DFT results

r2SCAN meta-GGA gives BaIn₂O₄ in I4₁/amd a density ρ of 6.362 g/cm3, an average distance from each atom to its closest neighbor of 2.257 Å, a lattice constant a of 6.827 Å, a unit-cell edge length c of 9.652 Å and a mean bond length between the In site and its 4 nearest neighbours of 2.224 Å. r2SCAN meta-GGA predicts that C₂CdGaV₄ in P6̄m2 has an average DOS within approximately ±0.2 eV of the Fermi level of 0.490 states/eV per atom. DFT (PBEsol) predicts that Ni4AgAl5 in P4/mmm has a V/N of 12.6 Å³ per atom. HSE06 hybrid DFT predicts that MoSi2-type PdTi₂ has a V/N of 15.9 Å³ per atom. In the lab, PdTi2 (I4/mmm) shows a volume of 16.00 Å³/atom (diffraction). PET-OMat-S (machine-learned potential) predicts that PdRhTi₄ in P4/mmm has a K_0 of 143 GPa. HSE06 hybrid DFT predicts that Al₂B₃N₅ in I4̄m2 has a theoretical bandgap of 3.77 eV. DFT (PBEsol) predicts that CuMo₄RuW₂ in Pmmm has a lowest zone-center optical phonon frequency (negative if imaginary) of 43.93 cm^-1. HSE06 hybrid DFT gives CCo₂RuZr in P4/mmm a V/N of 11.7 Å³ per atom.